Rb2FeCl5 [P4/mmm] by r2SCAN+U => magnetization M 0.00 Bohr magnetons per atom
sodium nickel oxide (NaNiO2) [Imma] by r2SCAN+U => mean atomic volume 9.7 Å^3/atom; vs expt.: NaNiO2 (C2/m): volume = 9.98 Å³/atom (diffraction)
CsLuZn3Se5 [R3m] by r2SCAN => mean atomic volume 26.1 Å^3/atom
LiMn2C2 [I4/mmm] by r2SCAN => calculated energy band gap 0.00 eV
Pb2WO5 [C2/c] by r2SCAN => mass density 9.61 g/cm³, signed distance to the hull of all other phases (positive above) 41 meV/atom, cohesive energy of the solid 5.31 eV atom⁻¹
sodium metasilicate (Na2SiO3) [Cmc21], no spin by HSE06 => enthalpy of formation -2.43 eV atom⁻¹; vs expt.: Na2SiO3 (Cmc21): formation enthalpy = -363 kcal/mol, or -2.62 eV/atom (298 K)
Au3In [P63/mmc] by r2SCAN => magnetization M 0.00 Bohr magnetons per atom
K2V4O9 [P-1] by r2SCAN+U => enthalpy of formation -2.46 eV atom⁻¹
ZrZnAl2 [I4/mmm] by r2SCAN => enthalpy of formation -0.52 eV atom⁻¹
LiLu2NbO6 [Pmn21] by r2SCAN => mass density 7.11 g/cm³, signed distance to the hull of all other phases (positive above) 25 meV/atom, cohesive energy of the solid 6.70 eV atom⁻¹
Cs3Ag2Au [Immm] by PBE => calculated E_g^dir 1.16 eV
Gd6CoCuIn [Immm] by r2SCAN => mass density 8.08 g/cm³, signed distance to the hull of all other phases (positive above) 11 meV/atom, cohesive energy of the solid 4.12 eV atom⁻¹, DOS(E_F) 0.66 per eV per atom
Rb2CuTaS4 [F222] by an optimally tuned hybrid (PBE-based, with a spin-orbit correction) => calculated E_g^dir − E_g (optimally tuned hybrid) 0.27 eV
ZnFeS2 [P3m1] by r2SCAN => mass density 3.95 g/cm³, signed distance to the hull of all other phases (positive above) 54 meV/atom, cohesive energy of the solid 3.72 eV atom⁻¹
CoReO4I [R3m] by r2SCAN (remark: the magnetic order is undecided) => magnetization M 0.00 Bohr magnetons per atom
Pb4SeBr6 [Imm2] by r2SCAN => enthalpy of formation -0.97 eV atom⁻¹